DFT results

compound & space group & case & functional & remark & result & measured \\
\hline
PtIrGe & F$\bar{4}$3m & - & PET-OMat-S (machine-learned potential) & without LO-TO splitting & highest phonon wavenumber at q = 0 (without LO–TO splitting) 234 1/cm & - \\
ordered PbZr$_{0.5}$Ti$_{0.5}$O$_3$ & Pmm2 & -2.25% biaxial strain in the (100) plane & DFT-LDA & - & computed band gap 2.27 eV & - \\
CdSnSe$_2$ & P$\bar{6}$m2 & - & DFT-LDA & - & DOS within ~0.2 eV of E$_F$ 0.217 states/eV per atom & - \\
Pd3Sn2Bi2 & Cm & at 9 GPa & DFT-LDA & - & volume per atom 19.9 A^3/atom & - \\
PbF$_4$ & - & nanosheet & r2SCAN+SOC & - & valence band maximum below the vacuum level 11.03 eV & - \\
ordered Cd$_{0.5}$Zn$_{0.5}$O & R3m & -0.5% biaxial strain in the (0001) plane & DFT (PBEsol) & - & lattice parameter along the a axis 3.338 angstrom; c 17.04 angstrom; ρ 6.358 g/cm3; average distance from each atom to its closest neighbor 2.010 angstrom; shortest Cd–X distance (X in the first shell) 2.153 angstrom; first-shell Cd bond distance (max.) 2.177 angstrom & - \\
MnZnO$_3$ & R32 & -1.5% biaxial strain in the (0001) plane & DFT-LDA & - & net spin moment 0.00 Bohr magnetons per atom & - \\
GeSi$_5$C$_6$ & P3m1 & -1.5% biaxial strain in the (0001) plane & SevenNet-l3i5 (machine-learned potential) & - & volume per atom 10.5 A^3/atom & - \\
AuCu$_5$Sn$_6$ & P$\bar{3}$m1 & - & DFT (PBEsol) & - & lattice parameter along the a axis 4.156 angstrom; c 15.23 angstrom; ρ 8.943 g/cm3; average distance from each atom to its closest neighbor 2.600 angstrom; shortest Cu–X distance (X in the first shell) 2.472 angstrom; first-shell Cu bond distance (max.) 2.702 angstrom & - \\
VS2 & - & sheet & HSEsol & - & valence band maximum below the vacuum level 6.70 eV & - \\
L12 CoNi$_3$ & - & - & MS2 & - & DOS within ~0.2 eV of E$_F$ 0.580 states/eV per atom; mean magnitude of the group velocity on the Fermi surface 4.276 10⁵ m/s; spin polarization ratio near the Fermi energy -50.83 %; maximum atom-resolved spin moment 1.795 Bohr magnetons & CoNi3 (alloy, Fm-3m): ordered moment 1.9 μB (for Co, neutron diffuse scattering) \\
ScBiO$_3$ & R32 & - & DFT (PBE) & - & harmonic average of the effective mass of holes over crystal directions 0.821 m_0 & - \\
Hf2ZrS4Se2 & - & sheet, +3.2% uniaxial strain along a shortest lattice vector & DFT (PBE) & - & computed band gap 1.07 eV & - \\
NiBr2 & R-3m & +1.6% biaxial strain in the (0001) plane & DFT-LDA & - & net spin moment 0.67 Bohr magnetons per atom & - \\
Mg2HgZnO4 & P4mm & - & DFT (PBEsol) & - & heat of formation -1.67 eV per atom & - \\
Mo$_2$TiNbN$_4$ & Pmmm & on the lattice of Hf2TiNbN4 & rev-vdW-DF2 & - & DOS within ~0.2 eV of E$_F$ 0.671 states/eV per atom & - \\
C & - & nanosheet, -2% uniaxial strain in its plane, at right angles to a shortest lattice vector & DFT (PBEsol) & doubtful & work function φ 4.23 eV & - \\
ordered NaCl$_{0.8}$Br$_{0.2}$ & R$\bar{3}$m & +2.4% biaxial strain in the (11-20) plane & DFT (PBEsol) & - & volume per atom 23.6 A^3/atom & - \\
Ag$_6$AsPO$_8$ & P23 & at 16 GPa & DFT (PBE) & - & volume per atom 12.8 A^3/atom & - \\
β-Si$_3$N$_4$ & P6$_3$/m & - & DFT (PBEsol) & - & lowest ω$_{opt}$(Γ) (< 0 if imaginary) 174.4 1/cm; relative permittivity ε$_r$ (electronic contribution, averaged over directions) 4.307 & electronic permittivity 4 \\
CuIn & P$\bar{3}$m1 & on the lattice of AuIn & DFT (PBEsol) & - & DOS within ~0.2 eV of E$_F$ 0.415 states/eV per atom & - \\
ordered GaAs$_{0.5}$P$_{0.5}$ & Cm & -1% uniaxial strain along [001] & revPBE+D3 & - & computed direct gap E$_g$,dir 1.038 eV & GaAs0.5P0.5 (alloy, F-43m): smallest direct gap 2.04 eV (polycrystal, 1e+17 carriers per cm³, 300 K, electroreflectance) \\
15R-ZnS & - & - & DFT (PBEsol) & - & volume per atom 19.2 A^3/atom & volume 19.85 Å³/atom (15-layer polytype, diffraction) \\
IrCo$_3$ & Cmmm & +1.5% biaxial strain in the (001) plane & DFT (PBEsol) & - & DOS within ~0.2 eV of E$_F$ 1.337 states/eV per atom; mean magnitude of the group velocity on the Fermi surface 2.995 10⁵ m/s; spin polarization ratio near the Fermi energy -39.50 %; maximum atom-resolved spin moment 1.864 Bohr magnetons; E(ε) − E(0) 7.073 meV/atom; average in-plane stress (tensile positive) 6.586 GPa & - \\